2H-WSSe by GFN1-xTB (tight binding) → calculated maximum bandgap in the neighbourhood of the Fermi energy 1.518 eV, calculated energy gap between occupied and unoccupied states 1.518 eV [experimental value: WSSe (P3m1): optical gap = 1.84 eV (film, 1 layer, photoluminescence band centre)]
beta-germanium nitride in P6<sub>3</sub>/m, neutral interstitial germanium (Ge<sub>i</sub>), 28-atom cell by PBEsol → calculated maximum bandgap in the neighbourhood of the Fermi energy 2.057 eV, calculated energy gap between occupied and unoccupied states 0.000 eV